Simulation summary

Task: estimate the PET-OMat-S (machine-learned potential) result for Ga$_{2}$PtPdCa in I$\bar{4}$m2 (remark: without LO-TO splitting).
Answer: highest phonon wavenumber at q = 0 (without LO–TO splitting) 223 cm^-1

Task: estimate the r2SCAN-L result for SnPt$_{2}$Rh in P4/mmm.
Answer: electronic density of states near the Fermi level (within about 0.2 eV) 0.694 states/eV per atom and Fermi-surface average of v$_{F}$ 2.882 10⁵ m/s

Q: What does DFT-HSE06 give for NbVF6 in I4/mmm (+0.5% uniaxial strain along [110]) (remark: doubtful)?
A: The calculated energy band gap is 2.21 eV.

Task: estimate the DFT-r2SCAN result for ZnPb$_{3}$S$_{3}$Se in P3m1.
Answer: harmonic mean of the directional hole effective masses 0.715 m0

Q: What does DFT-r2SCAN give for Ag$_{3}$Cu in Pm$\bar{3}$m (using the PdAg$_{3}$ cell parameters)?
A: The electronic density of states near the Fermi level (within about 0.2 eV) is 0.271 states/eV per atom, the orientationally averaged unscreened plasma frequency is 8.641 eV and the direction-averaged ρλ is 8.766 10⁻¹⁶ Ω m².

Q: What does TASK give for CsPN$_{2}$ in Fd$\bar{3}$m?
A: The electron effective mass m* is 0.40 m0.

Q: What does DFT-PBEsol give for VWTiC$_{3}$ in P3m1 (+1% equibiaxial strain in (10$\bar{1}$0))?
A: The volume per atom is 9.7 Å³/atom.

Task: estimate the DFT (LDA) result for Zn$_{3}$Au$_{2}$Sr$_{2}$Si$_{3}$ in C2.
Answer: electronic density of states near the Fermi level (within about 0.4 eV) 0.348 states/eV per atom

Q: What does DFT-HSE06 give for A15 V3Ga in Pm-3n (+3% biaxial strain in the (001) plane, other dimensions held)?
A: The electronic density of states near the Fermi level (within about 0.2 eV) is 1.078 states/eV per atom, the strain energy is 21.07 meV atom⁻¹ and the half-trace of the in-plane stress tensor (compression negative) is 9.045 GPa.

Q: What does HSE12 give for InSc$_{2}$Y$_{3}$N$_{6}$ in P4/mmm?
A: The calculated direct band gap is 1.563 eV, the Hill-averaged shear modulus G$_{H}$ is 135.9 GPa, the Young's modulus E in the Hill approximation is 328.4 GPa, the elastic stiffness c11 is 377.4 GPa, the elastic stiffness c12 is 79.64 GPa and the elastic stiffness c13 is 105.7 GPa.

Task: estimate the DFT-r2SCAN result for Au$_{3}$Ir in Pm$\bar{3}$m.
Answer: calculated density 19.60 g/cm^3, average nearest-neighbour interatomic distance 2.862 Å, a 4.048 Å and ⟨d$_{NN}$⟩ (Au site, 12-fold coordination) 2.862 Å

Q: What does vdW-DF3-opt2 give for YCu5Te in P4/mmm (on the lattice of YPd5Te)?
A: The electronic density of states near the Fermi level (within about 0.2 eV) is 0.434 states/eV per atom.

Task: estimate the DFT-r2SCAN result for Cd$_{2}$MgSeTe$_{2}$ in Cm (external pressure of 4 GPa).
Answer: lowest optical phonon frequency at Γ (imaginary shown as negative) 31.96 cm^-1, mean κ$_{lat}$ (T = 300 K) 2.457 W m-1 K-1 and mean κ$_{lat}$ of the monoisotopic crystal at T = 300 K 2.480 W m-1 K-1

Q: What does DFT (LDA) give for Cs2PbBr3I in I4mm (remark: doubtful)?
A: The orientationally averaged electronic relative permittivity ε$_{r}$,∞ is 3.950 and the static refractive index n(0) averaged over directions is 1.988.

Task: estimate the DFT-r2SCAN result for MoZrN in P4/nmm (external pressure of 4 GPa).
Answer: volume per atom 13.3 Å³/atom

Task: estimate the AM05 result for Ga$_{4}$BSb$_{5}$ in I$\bar{4}$.
Answer: electron effective mass m* 0.03 m0

Q: What does DFT-PBEsol give for Zr$_{5}$HfC$_{3}$N$_{3}$ in P3m1?
A: The volume per atom is 12.2 Å³/atom.

Task: estimate the DFT-PBEsol result for TaAgO$_{3}$ in R$\bar{3}$c.
Answer: volume per atom 12.0 Å³/atom
In experiments on TaAgO3 (R3c), the volume is 12.10 Å³/atom (diffraction).

Q: What does DFT-r2SCAN give for VGeBi in I4mm?
A: The E$_{form}$ is 0.25 eV/atom.

Task: estimate the DFT-PBEsol result for SrPdCuGe2 in I-4m2 (at 12 GPa) (remark: without LO-TO splitting).
Answer: highest phonon wavenumber at q = 0 (without LO–TO splitting) 260 cm^-1

Q: What does DFT-PBEsol give for SnHgCu$_{2}$S$_{2}$TeSe in Cm?
A: The volume per atom is 23.6 Å³/atom.

Q: What does rigid-ion Morse (force field) give for CaMgO2 in Pmmn (+1.6% biaxial strain in the (001) plane)?
A: The strain energy is 4.667 meV atom⁻¹ and the half-trace of the in-plane stress tensor (compression negative) is 3.914 GPa.

Task: estimate the DFT-PBEsol result for SnSi$_{2}$ in I4$_{1}$/amd.
Answer: volume per atom 24.4 Å³/atom

Q: What does rev-vdW-DF2 give for AlZr$_{4}$SiN$_{2}$ in P$\bar{6}$m2?
A: The calculated energy band gap is 0.00 eV.